First-principles data

- EuKS4Si (P21): vdW-DF-cx calculated energy gap 0.00 eV [measured: band gap = 1.72 eV]
- chalcopyrite silver aluminum sulfide (I-42d): OFR2 formation enthalpy -0.80 eV atom⁻¹
- ZrIrSn (P-62c): rVV10 average volume per atom 19.9 A^3/atom [measured: ZrIrSn (P-62m): volume = 18.88 Å³/atom (diffraction)]
- chalcopyrite MgSiP2 (I-42d): HSE06+D3 calculated energy gap 1.86 eV [measured: band gap = 2.2 eV]
- L12 IrMn3 (Pm-3m): r2SCAN average volume per atom 13.9 A^3/atom
- C11b molybdenum disilicide: vdW-DF2 average volume per atom 14.4 A^3/atom [measured: volume = 13.42 Å³/atom (diffraction)]
- Ag2MoO4 (Fd-3m): HSEsol calculated smallest direct band-gap energy Eg,dir 3.52 eV [measured: optical gap = 3.38 eV (the highest of five samples, the lowest being 3.30 eV, at an unstated temperature, by diffuse reflectance, on a powder)]
- β-pyrochlore CsO6Os2: BEEF-vdW local spin moment on Os 0.00 μ_B
- Ge2MnNa2Se6 (I4/mcm): HSEsol average volume per atom 26.8 A^3/atom [measured: volume = 26.19 Å³/atom (153 K, diffraction)]
- pyrochlore yttrium dititanate: HSE06+D3 (remark: without LO-TO splitting) highest optical phonon frequency at Γ 822 1/cm
- olivine lithium nickel phosphate: rVV10 formation enthalpy -1.99 eV atom⁻¹
- EuZn2P2 (P-3m1): revPBE formation enthalpy -0.72 eV atom⁻¹
- lanthanum calcium oxyborate (Ca4LaO(BO3)3) (Cm): r2SCAN+D4 stiffness matrix element C33 162 GPa, stiffness matrix element C44 33.2 GPa, stiffness matrix element C66 50.1 GPa
- Ta (Im-3m): revTPSS vL 4.24 km/s, vT 2.06 km/s, Debye temperature θD 263 K [measured: longitudinal speed of sound = 4.14 km/s, transverse speed of sound = 2036 m/s (293 K), Debye temperature = 240 K (low-temperature value)]
- marcasite-type ruthenium diarsenide: MS2 calculated smallest direct band-gap energy Eg,dir 1.05 eV
- cesium thiocyanate (CsSCN) (Pnma): HSE06 average volume per atom 28.1 A^3/atom [measured: volume = 26.31 Å³/atom (diffraction)]